Computed values

When Hg3Mg5S7Se (P3m1, trigonal) (under biaxial strain of +2% in the (0001) plane, other dimensions fixed) is calculated with r²SCAN, the hole mass (harmonic mean over directions) is 0.416 m_e, the energy relative to the unstrained cell is 7.707 meV/atom and the mean in-plane stress, positive in tension is 2.492 GPa. We ran LDA+U on H2MnO2 (C2/m) (-3% biaxial strain in the (001) plane) and found that its net magnetic moment is 0.00 μB/atom. When Cs2RbFeF6 (I4/m, tetragonal) (magnetic ordering: ferromagnetic) is calculated with HSE, the largest spin moment on one atom is 4.344 μB. When Nb7Ru (I4/mmm, tetragonal) is calculated with GGA-PBEsol, the density of states within about 0.2 eV of the Fermi level is 0.788 states/eV per atom, the shear modulus (Hill average) is 68.84 GPa, the Young's modulus (Hill average) is 185.5 GPa, the elastic constant C11 is 291.9 GPa, the elastic constant C12 is 182.6 GPa and the elastic constant C13 is 139.1 GPa. We ran GGA-PBEsol on Mo2Cr3C2 (C2/m, monoclinic) (+2.4% axial strain along [100] at fixed cross-section) and found that its energy relative to the unstrained cell is 8.164 meV/atom and its uniaxial stress, positive in tension is 10.35 GPa. When BaCaAl4Se4Te4 (C222) (+1.5% uniaxial strain along [010]) is calculated with r²SCAN, the mean electron effective mass is 0.45 m_e. We ran r2SCAN-L on UNi4Zn (F-43m) and found that its density of states within about 0.2 eV of the Fermi level is 1.098 states/eV per atom. When C3H5AuClN (P21/m, monoclinic) (P = 2 GPa) is calculated with GW (G₀W₀@HSE06), the calculated smallest direct gap is 5.687 eV. We ran r²SCAN on FeHf2Ga2 (P4/mbm, tetragonal) and found that its net magnetic moment is 0.33 μB/atom. When C10H10F6ClN2P (C2/m) (+3% shear strain between [100] and [010]) is calculated with r2SCAN+D3(BJ) (remark: doubtful), the hole mass (harmonic mean over directions) is 6.640 m_e. We ran LDA on RbKS5 (Cm, monoclinic) (remark: doubtful: it includes the strain energy of another functional's geometry) and found that its formation energy is -0.69 eV/atom. When AgInMnTe2 (I-4m2, tetragonal) is calculated with GGA-PBEsol (remark: doubtful), the mean electron effective mass is 0.43 m_e. When Mo3Ru3Ga2 (R3m) is calculated with r2SCAN-L (remark: doubtful: it includes the strain energy of another functional's geometry), the formation energy is -0.13 eV/atom. We ran HSE06+D3(BJ) on SnPt3Te8 (P-3m1, trigonal) (under biaxial strain of +2% in the (0001) plane, other dimensions fixed) and found that its calculated band gap is 0.00 eV. When tetragonal WO3 (P4/ncc) is calculated with GGA-PBEsol (remark: doubtful: the cell's symmetry or starting geometry may have kept it from a lower structure), the volume is 13.9 Å³/atom. When it is measured, the volume is 13.74 Å³/atom (diffraction). When TaCo (R-3m, rhombohedral) is calculated with PET-OMat-S (machine-learned potential), the energy relative to the Pnma structure is 431.3 meV/atom. When Pd4Ge (P4/nbm, tetragonal) (lattice fixed to that of Au4Ge) is calculated with r²SCAN, the reflectance at 589 nm is 56.32 %, the refractive index at 589 nm is 2.486, the extinction coefficient at 589 nm is 3.258, the refractive index at 193 nm is 1.014 and the extinction coefficient at 193 nm is 1.541. We ran r²SCAN on Cd8S6TeSe (Pm, monoclinic) and found that its calculated smallest direct gap is 1.369 eV. When quaternary Heusler CrFeCoGe (F-43m, cubic) is calculated with LDA, the net magnetic moment is 0.75 μB/atom. In experiments on CrFeCoGe (F-43m), the saturation moment per atom is 0.75 μB (polycrystal, 5 K, M(H) in a PPMS). When MgAg3 (Pmmn, orthorhombic) is calculated with GGA-PBEsol (remark: doubtful), the refractive index at 589 nm is 0.564. When Hf2Co2Cu (P4/mbm, tetragonal) is calculated with HSE (remark: doubtful: it relaxed to a cell whose proportions differ from the given one's by over 8%), the volume is 15.2 Å³/atom. When thiourea (CH4N2S) (Pnma) (at 4.5 GPa) is calculated with HSE06+D3, the calculated band gap is 4.21 eV. When Co6Li2CdSi3 (Cmmm, orthorhombic) is calculated with PET-OMat-S (machine-learned potential), the formation energy is -0.24 eV/atom. When carbon ditelluride (Pbcn, orthorhombic) is calculated with HSE06+D3(BJ), the calculated smallest direct gap is 1.085 eV and the hole mass (harmonic mean over directions) is 0.281 m_e. We ran GGA-PBEsol on CsBaAs (P-62m) and found that its formation energy is -0.56 eV/atom. When Au2HgGeS4 (Pmn21, orthorhombic) is calculated with HSE, the formation energy is -0.15 eV/atom. When HgInSbSe (R3m) is calculated with GGA-PBEsol, the lowest optical phonon at the zone centre (negative if imaginary) is 24.63 cm⁻¹. When HgMg3S3Te (R3m, rhombohedral) is calculated with LDA (remark: doubtful: it includes the strain energy of another functional's geometry), the formation energy is -1.14 eV/atom. We ran GGA-PBEsol on W6CoMn2Ni3 (P4mm) (on the lattice of Fe6CoMn2Ni3) and found that its mean distance to the nearest neighbour is 2.454 Å and its mean distance from the W site to its 12 nearest neighbours is 2.466 Å. We ran r²SCAN on B3AlSb4 (Amm2, orthorhombic) and found that its density is 5.393 g/cm³, its mean distance to the nearest neighbour is 2.341 Å, its lattice constant a is 3.871 Å, its lattice constant b is 7.827 Å, its lattice constant c is 11.11 Å and its mean distance from the B site to its 4 nearest neighbours is 2.348 Å. When Li2InAlSSe3 (P1, triclinic) is calculated with HSE, the density is 3.714 g/cm³, the mean distance to the nearest neighbour is 2.385 Å, the lattice constant a is 5.820 Å, the lattice constant b is 5.878 Å, the lattice constant c is 6.891 Å and the mean distance from the Li site to its 4 nearest neighbours is 2.528 Å. When calcite-type aluminium orthoborate is calculated with MGGAC, the median energy of the optical transitions is 15.48 eV.